Calculated properties

Formula, Symmetry, System, Method, Remark, Result, observed
YCu, -, "(110) slab, ~7 Å thick, outermost Y replaced by Gd", PBE, -, largest local magnetic moment (spin contribution) 6.851 Bohr magnetons, -
AgCuIn4, I422, -, PBEsol, -, density of states N(E) averaged over approximately EF ± 0.4 eV 0.367 states/eV per atom, -
ZrTiSnSiO8, I-4m2, -, HSEsol, doubtful: it includes the strain energy of another functional's geometry, alloy formation enthalpy from the I-4m2 parent compounds Zr2SnSiO8 and Ti2SnSiO8 42.30 meV atom⁻¹, -
monoclinic arsenic(III) selenide, "P2_1/c, monoclinic", "free-standing 2D crystal, 3-layer stack", PBE+D3(BJ), -, ionisation energy 5.03 eV, -
rock-salt gadolinium(III) nitride(001) surface, -, film thickness 19.9 Å, SevenNet-l3i5 (machine-learned potential), -, γ_surf 0.80 J/m^2, -
PdAs2, C2/c, -, LDA, -, atomic volume 18.8 Å3/atom, PdAs2 (Pa-3): volume = 17.87 Å³/atom (diffraction)
trigonal InGaAlAs3(11-20) surface, "P3m1, trigonal", film thickness 6.2 Å, HSE06, -, calculated bandgap energy 1.03 eV, -
tetragonal BaHfZn2, "P4/mmm, tetragonal", -, PET-MAD-S 1.6 (machine-learned potential), -, atomic volume 23.7 Å3/atom, -